Computed values

PBEsol gives In2GaAlO6 (Cm) (+6.75% shear strain between [100] and [010]) a directional harmonic mean hole mass ⟨1/mh*⟩⁻¹ of 2.696 m_0, a strain energy of 7.866 meV per atom and a τ_shear of 3.346 GPa.
r²SCAN predicts that tantalum pentoxide (Ta₂O₅) (Cmmm, orthorhombic) (+1.6% uniaxial strain along [100], other dimensions held) (remark: doubtful) has an effective mass of electrons of 0.43 m_0.
PBEsol gives MnRuAs (P-62m) (+1.5% biaxial strain in the (0001) plane) a V/N of 14.4 A^3/atom. Experiment gives unstrained MnRuAs (P-62m) a volume of 14.76 Å³/atom (diffraction).
PBE predicts that Ba₂SrZr₂SnO₉ (P3m1, trigonal) (at 8 GPa) has an a-axis lattice constant of 5.841 angstrom, a unit-cell parameter c of 7.143 angstrom, a calculated density of 6.352 g cm⁻³, a mean nearest-neighbour (NN) spacing of 2.227 angstrom, a shortest O–X distance (X in the first shell) of 2.050 angstrom and a longest O bond length in the first coordination shell of 2.076 angstrom.
vdW-DF2 predicts that AlB₃N₄ (Pmm2, orthorhombic) (at 3 GPa) (remark: doubtful) has a directional harmonic mean hole mass ⟨1/mh*⟩⁻¹ of 1.198 m_0.
AM05 gives the copper gallium tungsten oxide CuGaW₂O₈ (P2, monoclinic) (remark: doubtful: it includes the strain energy of another functional's geometry) an E_form of -1.85 eV atom⁻¹.
LDA predicts that Ge₃Si (R3m, rhombohedral) (-2.25% biaxial strain in the (0001) plane) has a lowest optical phonon frequency at Γ (imaginary shown as negative) of 65.72 1/cm.
PBE predicts that mercury telluride (HgTe) (F4̄3m, cubic) (at 4 GPa) (remark: without LO-TO splitting) has a highest Γ-point phonon frequency of 121 1/cm. Experiment gives HgTe (zinc blende, F-43m) a highest zone-centre phonon of 116 cm⁻¹ (film, 1.5 K, resonant Raman scattering).
PBEsol predicts that CoCu (P-6m2) (-1.6% biaxial strain in the (11-20) plane) has a net spin moment of 0.79 μB per atom.
PET-MAD-S 1.6 (machine-learned potential) predicts that In₂Al₂PSb₃ (Pmm2, orthorhombic) has a V/N of 29.5 A^3/atom.
PBEsol predicts that LaHg2 (P6/mmm) (on the lattice of LaGa2) has a lowest optical phonon frequency at Γ (imaginary shown as negative) of -84.22 1/cm.
r²SCAN gives the cobalt platinum silicide CoPt₃Si₄ (Pm, monoclinic) a shortest Co–X distance (X in the first shell) of 2.310 angstrom and a longest Co bond length in the first coordination shell of 2.888 angstrom.
PET-MAD-S 1.6 (machine-learned potential) predicts that Cr3MoO12 (P4mm) has a lowest optical phonon frequency at Γ (imaginary shown as negative) of -365.9 1/cm.
LDA gives the magnesium beryllium phosphide MgBe₂P₂ (P3̄m1, trigonal) an a-axis lattice constant of 3.601 angstrom, a unit-cell parameter c of 6.129 angstrom, a calculated density of 2.516 g cm⁻³, a mean nearest-neighbour (NN) spacing of 2.274 angstrom, a shortest Be–X distance (X in the first shell) of 2.182 angstrom and a longest Be bond length in the first coordination shell of 2.205 angstrom. Experimentally, it has a = 3.65, c = 6.222 Å (Guinier X-ray powder diffraction).
r²SCAN predicts that PtNiSi2 (Pmn21) (at 12 GPa) has a mean density of states in a window of roughly ±0.2 eV centred on EF of 0.242 states/eV per atom.
PBE+D3 gives AgCuIn2S4 (I-4) an E_form of -0.58 eV atom⁻¹.